Formula, Symmetry, Case, experimental value, Functional, Result
Co2Cu2Ni3, "R3m, No. 160", -, -, EAM (force field), volume per atom 11 Å³/atom
Mn3B4, Immm, -, volume 8.24 Å³/atom (diffraction), r²SCAN, volume per atom 8 Å³/atom
TiAg, "I41/amd, No. 141", -, -, PBEsol, volumetric mass density 7.793 g/cc; mean distance to the closest neighbouring atom 2.847 Å; cell parameter a 4.095 Å; unit-cell parameter c 7.914 Å; minimum Ag–neighbor distance d_min 2.847 Å
Fe2Co4Si3Ge, "Pmm2, No. 25", -2% axial strain in the [001] direction, -, PBEsol, magnetization M 0.4 μ_B/atom
Na2SrSiSe4, "I-42m, No. 121", -, -, HSE06, volume per atom 27 Å³/atom
Ag5Sn3, C2/m, -, -, r²SCAN, ΔHf 0.1 eV/atom
InGa3Te2Se2, "Cm, No. 8", -3% axial strain along [010] at fixed cross-section, -, TASK, theoretical energy band gap 1.4 eV
La2YO2, "I4/mmm, No. 139", +1.2% axial strain in the [100] direction, -, PBEsol, mean density of states in a window of roughly ±0.2 eV centred on EF 1.504 states/eV per atom; strain energy 1.035 meV per atom; uniaxial stress σ (positive in tension) 0.823 GPa